scheelite-type HfSiO4 [I41/a]
functional: OFR2
computed Eg (direct): 5.119 eV

barium orthostannate [P21/m], pressure: 4 GPa
functional: AM05
computed Eg (direct): 2.863 eV

Al2Ag2Se2TeS [P1], pressure: 6 GPa
functional: mBEEF
computed Eg (direct): 2.145 eV

InYAgNaI6 [R3]
functional: MN15
computed Eg (direct): 4.757 eV

K3ClBr2 [P-3m1], pressure: 0.5 GPa
functional: WC
computed Eg (direct): 4.503 eV

W3Se2Te4 [P3m1]
functional: HSE
computed Eg (direct): 0.735 eV

wurtzite beryllium oxide, pressure: 4 GPa
functional: GGA-PBEsol
computed Eg (direct): 7.656 eV
expt.: BeO (wurtzite, P63mc) at ambient pressure: band gap = 10.6 eV

1T-tin diselenide [P-3m1], shear strain of +3.38% between the [11-20] and [0001] directions
functional: HSE06+D3
computed Eg (direct): 1.961 eV
strain-induced change in total energy: 0.555 meV atom⁻¹
τ_shear: 0.204 GPa
expt.: unstrained SnSe2 (CdI2 type, P-3m1): smallest direct gap = 1.62 eV (single crystal, 300 K, forbidden direct transitions, optical absorption edge)